Simulation summary

YTaSe4 (space group #36) (at a pressure of 1.5 GPa) was studied in PET-OMat-S (machine-learned potential), where its volume equals 24.6 Å³ per atom.
hcp silver (space group P6$_3$/mmc) was studied in vdW-DF-cx, where its density of states within about 0.2 eV of the Fermi level equals 0.283 states/eV per atom and its mean Fermi velocity equals 13.37 10⁵ m/s.
Within PET-MAD-S 1.6 (machine-learned potential), PbCdTe2 (space group R-3m) is found to have a formation energy of -0.47 eV per atom.
Within LDA, TiMoS$_4$ (space group P-6m2) is found to have a lowest optical phonon at the zone centre (negative if imaginary) of 32.67 cm⁻¹.
Within PW91, B1 lanthanum nitride is found to have a shear modulus (Hill average) of 71.42 GPa, a Young's modulus (Hill average) of 179.4 GPa, an elastic constant C11 of 209.6 GPa, an elastic constant C12 of 79.08 GPa, an elastic constant C44 of 75.84 GPa and a Poisson's ratio (Hill average) of 0.256.
lithium sulfide (space group P4$_2$/mnm) was studied in GW (G₀W₀@PBE), where its computed band gap equals 4.28 eV.
ordered Sc$_{0.5}$In$_{0.5}$N (space group R-3m) (-2.25% uniaxial deformation along [0001], cell otherwise fixed) was studied in r²SCAN, where its computed smallest direct gap equals 3.248 eV.
Within PBE, In$_5$GaP$_6$ (space group Pm) (remark: doubtful: it includes the strain energy of another functional's geometry) is found to have a formation energy of -0.25 eV per atom.
Within PBE, ordered Ge$_{0.25}$Si$_{0.75}$O$_2$ (space group Cmmm) (ε_[010] = -2.25%, uniaxial) is found to have a lattice constant a of 6.032 Å, a lattice constant b of 5.961 Å, a lattice constant c of 5.536 Å, a density of 4.753 g/cm³, a mean distance to the nearest neighbour of 1.793 Å and a shortest distance from Si to its first shell of neighbours of 1.782 Å.
rock-salt zirconium nitride (at 4 gigapascals) was studied in PBEsol, where its volume equals 11.6 Å³ per atom. Experiment gives ZrN (Fm-3m) at ambient pressure a volume of 11.99 Å³/atom (diffraction).
Within PBE, Ag$_5$CuSn$_2$ (space group Pmm2) is found to have a longest distance from Ag to its first shell of neighbours of 3.075 Å.
Within r²SCAN, ordered Zr$_{0.5}$Ti$_{0.5}$VN$_2$ (space group P2/m) ((001) plane strained biaxially by +2.4%, remaining dimensions unchanged) (remark: doubtful) is found to have a density of states within about 0.2 eV of the Fermi level of 0.570 states/eV per atom, an energy relative to the unstrained cell of 22.17 meV/atom and a mean in-plane stress, positive in tension of 14.80 GPa.
Within r2SCAN+D3(BJ), InGaSe2 (space group R3m) (at 4 GPa) is found to have a lattice constant a of 3.791 Å, a lattice constant c of 23.43 Å, a density of 5.849 g/cm³, a mean distance to the nearest neighbour of 2.513 Å, a shortest distance from Se to its first shell of neighbours of 2.453 Å and a longest distance from Se to its first shell of neighbours of 2.582 Å.
Within PET-OMat-S (machine-learned potential), La$_2$LuAlO$_6$ (space group R-3) ((0001) plane strained biaxially by -2.25%, remaining dimensions unchanged) is found to have an energy relative to the unstrained cell of 16.72 meV/atom and a mean in-plane stress, positive in tension of -9.733 GPa.
Within SevenNet-0 (machine-learned potential), TaNb3O8 (space group Pmmm) (+2% biaxial strain in the (010) plane) is found to have an energy relative to the unstrained cell of 13.10 meV/atom and a mean in-plane stress, positive in tension of 8.263 GPa.
Within r²SCAN, ordered ZnS$_{0.25}$Se$_{0.75}$ (space group P4/mmm) is found to have a density of 6.043 g/cm³, a mean distance to the nearest neighbour of 2.571 Å, a lattice constant a of 3.718 Å, a lattice constant c of 10.54 Å and a mean distance from the Zn site to its 6 nearest neighbours of 2.632 Å.